DFT-r2SCAN predicts that the Ru-Cu-Ni-Al compound Ru3Cu2NiAl6 (space group Cmmm, orthorhombic) (under uniaxial strain of -2.4% in the [010] direction) has a cell volume per atom of 12.8 A^3/atom.
SevenNet-0 (machine-learned potential) predicts that H2MnFeO4 (space group Pmc21) (at 6 GPa) has a cell volume per atom of 8.4 A^3/atom.
PET-OMat-S (machine-learned potential) predicts that Al3PAs2 (space group Imm2) (+2% uniaxial strain along [100]) has a cell volume per atom of 22.8 A^3/atom.
DFT-PBE predicts that gamma-iron has a cell volume per atom of 12.2 A^3/atom. As measured, it has a volume of 11.58 Å³/atom (diffraction).
DFT (LDA) gives δ-zirconium dihydride (space group Fm-3m, cubic) a cell volume per atom of 8.8 A^3/atom. In the lab, ZrH2 (I4/mmm) shows a volume of 9.09 Å³/atom (diffraction).
BLYP gives the Co-Ni compound CoNi (space group P6_3/mmc, hexagonal) a cell volume per atom of 11.2 A^3/atom.
DFT-PBEsol predicts that HfPb4Ge5 (space group I-4) has a cell volume per atom of 30.8 A^3/atom.
Stillinger-Weber (force field) gives 4H-zinc sulfide (space group P6_3mc, hexagonal) (+1.5% (0001) biaxial strain) a cell volume per atom of 20.0 A^3/atom. Experiment gives unstrained ZnS (4-layer polytype, P63mc) a volume of 19.81 Å³/atom (diffraction).
PBE+U gives SrMnF5 (space group P212121) a cell volume per atom of 15.2 A^3/atom.
MACE-MPA-0 (machine-learned potential) gives NbWO5 (space group I4mm) a cell volume per atom of 19.2 A^3/atom.
PET-OMat-S (machine-learned potential) gives TiTaSiGe (space group Pmm2, orthorhombic) (under uniaxial strain of -1% in the [010] direction) a cell volume per atom of 16.1 A^3/atom.
PET-MAD-S 1.6 (machine-learned potential) gives scandium aluminum nitride (Sc4Al3N7) (space group R-3m, rhombohedral) (-3% (0001) biaxial strain) a cell volume per atom of 9.5 A^3/atom.
SevenNet-0 (machine-learned potential) gives NbSiC2 (space group P3m1, trigonal) a cell volume per atom of 12.3 A^3/atom.
DFT-PBEsol predicts that NaCl-type scandium monosulfide (+2% (001) biaxial strain) has a cell volume per atom of 17.7 A^3/atom. Measurements on unstrained ScS (Fm-3m) find a volume of 17.23 Å³/atom (diffraction).
SevenNet-l3i5 (machine-learned potential) gives BaSrTiZrO6 (space group F-43m, cubic) a cell volume per atom of 13.8 A^3/atom.
CHGNet 0.3.0 (machine-learned potential) gives GeSi3C3Sn (space group Pm, monoclinic) (at 2.5 gigapascals) a cell volume per atom of 13.8 A^3/atom.